Simulation summary

| compound | symmetry | case | measured | method | volume [Å3/atom] |
|---|---|---|---|---|---|
| ZnCa | Cmcm | - | - | r2SCAN+SOC | 26.1 |
| In₃TlF₄ | I4mm | - | - | rVV10 | 20.5 |
| ZrCu₂P₂ | P3̄m1 | - | - | LAK | 16.0 |
| SnSTe | P6₃mc | - | - | rVV10 | 27.7 |
| Na2YBiO4 | P2/m | - | - | GGA-PBEsol | 14.3 |
| Bi₂Ca₂Sr₃O₂ | P4̄m2 | - | - | GGA-PBEsol | 26.3 |
| Sc₂CsRbSe₄ | P6̄m2 | - | - | GGA-PBEsol | 27.3 |
| Al₅Ti₃ | Pmmm | - | - | HSE | 15.8 |
| AgLiPd₂Nb₂ | Amm2 | - | - | BEEF-vdW | 16.5 |
| Sr₂TlKBr₆ | R3 | - | - | GGA-PBEsol | 37.6 |
| Zr₄SeS | P6̄m2 | - | - | GGA-PBEsol | 20.4 |
| Zn₂Mg₃Se₅ | C2/m | - | - | MACE-MPA-0 (machine-learned potential) | 20.2 |
| wurtzite boron phosphide | P6₃mc | biaxially strained by +1.5% in the (101̄0) plane | unstrained BP (F-43m): volume = 11.68 Å³/atom (diffraction) | r2SCAN0 | 11.8 |
| AlGa₃P₂Sb₂ | P3m1 | -2% strain applied along the [112̄0] axis | - | r²SCAN | 24.3 |
| Ca₂H₂O₂ClBr | P3m1 | - | - | r2SCAN+SOC | 16.6 |
| Ni₄Cr | I4/m | - | - | HSE12s | 10.4 |
| SnZnCu₂Se₂Te₂ | Fmm2 | - | - | r²SCAN | 25.8 |
| AlGaP₂ | R3m | biaxially strained by -0.75% in the (0001) plane | - | GGA-PBEsol | 20.1 |
| Sn₂AlLa | P3̄m1 | - | - | HSE | 28.1 |
| Ge7C | Amm2 | +1.6% biaxial strain in the (001) plane | - | PBEsol+D3(BJ) | 19.8 |
| Ni₅Hf | Cmmm | biaxially strained by +3% in the (100) plane | - | HISS | 12.1 |
| NbSi₃C₄ | Cm | - | - | MACE-MPA-0 (machine-learned potential) | 11.5 |
| Zn₃Ni₂Ru | P4/mmm | - | - | GGA-PBEsol | 12.0 |
| rock-salt TlBr | Fm-3m | - | TlBr (Pm-3m): volume = 31.52 Å³/atom (diffraction) | LDA | 33.1 |